{"formula": "rock-salt KI", "xc": "r2SCAN+U", "formation energy [eV per atom]": -1.7, "experimental value": "formation enthalpy = -327.9 kJ/mol (compiled standard enthalpy)"}
{"formula": "NiO(OH)", "sg": "P21", "xc": "r2SCAN+U", "formation energy [eV per atom]": -1.0, "experimental value": "NiO(OH) (phase not stated): formation enthalpy = -391.2 kJ/mol (298 K)"}